Formula, Space group, Theory, Formation energy per atom [eV per atom], measured
trirutile CoTa2O6, -, B3LYP, -2.8, -
delta-TaN, -, "PET-OMATPES (a learned potential that was trained on r2SCAN), at its own relaxed structure and not DFT's", -0.9, TaN (phase not stated): formation enthalpy = -252 kJ/mol (298 K)
CaTi2O4-type MgCr2O4, -, rVV10, -2.3, "MgCr2O4 (picrochromite, Fd-3m): formation enthalpy = -1783.6 kJ/mol, or -2.6408 eV/atom (298.15 K)"
PbVO3Cl, Pnma, DFT-r2SCAN, -2.1, -
NiAs-type PtSn, P63/mmc, r2SCAN+D3, -0.6, "formation enthalpy = -117.2 kJ/mol (298 K, direct calorimetry)"
LiCrGe2O6, P21/c, r2SCAN+U, -2.1, -
orthorhombic perovskite SrPbO3, -, DFT-PBE, -1.7, "formation enthalpy = -949.4 kJ/mol (powder, 298.15 K, isoperibol solution calorimetry in 6M HCl)"
CsIO3, R3m, DFT-PBEsol, -1.0, "CsIO3 (phase not stated): formation enthalpy = -526.3 kJ/mol, or -1.091 eV/atom (298 K)"
LuPd3, Pm-3m, rVV10, -0.9, -
PrLuSe3, Cmcm, revPBE, -1.8, -
double perovskite Ba2MgWO6, Fm-3m, revTPSS, -2.8, -
ReB4, P63/mmc, vdW-DF3-opt2, -0.2, -